DFT results

With BLYP, we obtain for the (11-20) surface plane of ordered Ga0.5Al0.5As in R3m (thickness t = 10.0 Å) an ionization potential of 4.81 eV.
Calculations on a 2D form of W3S4Se2 in Cm (1 monolayer) with LDA (remark: doubtful) yield an ionization potential of 5.59 eV.
Calculations on a 2D form of 2H-tungsten disulphide in P63/mmc (N = 2 layers) with LDA yield an ionization potential of 5.51 eV. As measured, WS2 (R3m) has an ionisation energy of 5.74 eV (film, 1 layer).
Calculations on the (10-10) surface plane of Mg3Cd3S3Te2Se in P31m (thickness t = 19.5 Å) with RPBE yield an ionization potential of 5.70 eV.